PBEsol gives CeCu2Sn2 in I4/mmm an E_form of -0.34 eV atom⁻¹.

HSE06 gives SnSi4C5 in P3m1 (remark: doubtful: it includes the strain energy of another functional's geometry) an E_form of 0.03 eV atom⁻¹.

BEEF-vdW gives KZnP in P-6m2 an E_form of -0.48 eV atom⁻¹.

r2SCAN+D3(BJ) predicts that MoF6 in Im-3m (at 6 GPa) has an atomic volume of 14.6 A^3/atom. Experimentally, MoF6 (Pnma) at ambient pressure has a volume of 14.84 Å³/atom (diffraction).